Computed values

In the lab, HfMn2 (P63/mmc) shows a volume of 14.79 Å³/atom (diffraction). HSE06 predicts that C14 HfMn2 (space group P63/mmc) has a volume of 18.2 Å³ per atom.
Experimentally, GdPd (Cmcm) has a volume of 22.41 Å³/atom (diffraction). optB88-vdW gives GdPd (space group Cmcm) a volume of 23.0 Å³ per atom.
vdW-DF-cx predicts that Ba<sub>3</sub>ThSe<sub>7</sub> (space group Imm2, orthorhombic) has a volume of 30.8 Å³ per atom.
Measurements on Cs2CuCl4 (Pnma) find a volume of 32.88 Å³/atom (diffraction). PBE0 predicts that Cs<sub>2</sub>CuCl<sub>4</sub> (cesium tetrachlorocuprate(II)) (space group Pnma, orthorhombic) has a volume of 34.6 Å³ per atom.
In the lab, RhGa3 (Cmc21) shows a volume of 15.56 Å³/atom (diffraction). r²SCAN predicts that RhGa3 (space group P42/mnm) has a volume of 17.3 Å³ per atom.
In the lab, GeS2 (Fdd2) shows a volume of 24.82 Å³/atom (diffraction). r²SCAN gives orthorhombic germanium(IV) sulfide a volume of 26.8 Å³ per atom.
Measurements on BaB6 (Pm-3m) find a volume of 11.11 Å³/atom (diffraction). optB86b-vdW predicts that BaB6 (space group Pm-3m) has a volume of 11.0 Å³ per atom.
In the lab, Si2ON2 (Cmc21) shows a volume of 11.82 Å³/atom (diffraction). r2SCAN+rVV10 gives Si2ON2 (space group Cmc21) a volume of 11.8 Å³ per atom.
RPBE gives HfB2O5 (space group P21/c) a volume of 8.9 Å³ per atom.
As measured, Y3Fe5O12 (Ia-3d) has a volume of 11.79 Å³/atom (diffraction). BLYP gives Y<sub>3</sub>Fe<sub>5</sub>O<sub>12</sub> (yttrium iron garnet) (space group Ia-3d, cubic) a volume of 12.3 Å³ per atom.
HSE06 predicts that inverse spinel cobalt gallate (space group Imma, orthorhombic) has a volume of 10.2 Å³ per atom.
Experimentally, LuIr2 (Fd-3m) has a volume of 17.18 Å³/atom (diffraction). PET-MAD (a learned potential that was trained on r2SCAN), at its own relaxed structure and not DFT's predicts that C15 LuIr<sub>2</sub> has a volume of 17.2 Å³ per atom.
In experiments on RbH2PO4 (Fdd2), the volume is 13.04 Å³/atom (diffraction). optB88-vdW gives RbH2PO4 (space group I-42d) a volume of 12.9 Å³ per atom.
As measured, HoPt3 (Pm-3m) has a volume of 16.71 Å³/atom (diffraction). r2SCAN+D4 gives HoPt<sub>3</sub> (space group Pm-3m, cubic) a volume of 16.8 Å³ per atom.
In experiments on Ga2Se3 (Cc), the volume is 24.56 Å³/atom (diffraction). optB88-vdW predicts that monoclinic digallium triselenide has a volume of 25.5 Å³ per atom.
As measured, Ba2YCu3O7 (Pmmm) has a volume of 13.24 Å³/atom (diffraction). MS2 gives Ba<sub>2</sub>YCu<sub>3</sub>O<sub>7</sub> (Y-123) (space group Pmmm, orthorhombic) a volume of 13.2 Å³ per atom.
When TiNi (P21/m) is measured, the volume is 13.73 Å³/atom (diffraction). r2SCAN0 gives nickel titanium austenite a volume of 13.8 Å³ per atom.
r²SCAN gives LuCo3 (space group R-3m) a volume of 14.1 Å³ per atom.
As measured, K3Nb2AsSe11 (Cc) has a volume of 27.76 Å³/atom (diffraction). PBE0 gives K<sub>3</sub>Nb<sub>2</sub>AsSe<sub>11</sub> (space group Cc, monoclinic) a volume of 29.5 Å³ per atom.
Measurements on P4S3 (Pnma) find a volume of 24.29 Å³/atom (diffraction). vdW-DF-cx gives alpha-tetraphosphorus trisulfide a volume of 23.5 Å³ per atom.
When ScAu (Pm-3m) is measured, the volume is 19.14 Å³/atom (diffraction). B3LYP gives ScAu (space group Pm-3m) a volume of 20.2 Å³ per atom.
rev-vdW-DF2 predicts that NiPS<sub>3</sub> (nickel thiophosphate) (space group C2/m, monoclinic) has a volume of 18.2 Å³ per atom.
As measured, CaO (Fm-3m) has a volume of 13.97 Å³/atom (293 K, diffraction). revPBE+D3 gives rock-salt CaO (space group Fm-3m) a volume of 13.7 Å³ per atom.
When AuTeI (P21/c) is measured, the volume is 32.36 Å³/atom (diffraction). revTPSS gives AuTeI (space group P21/c) a volume of 34.9 Å³ per atom.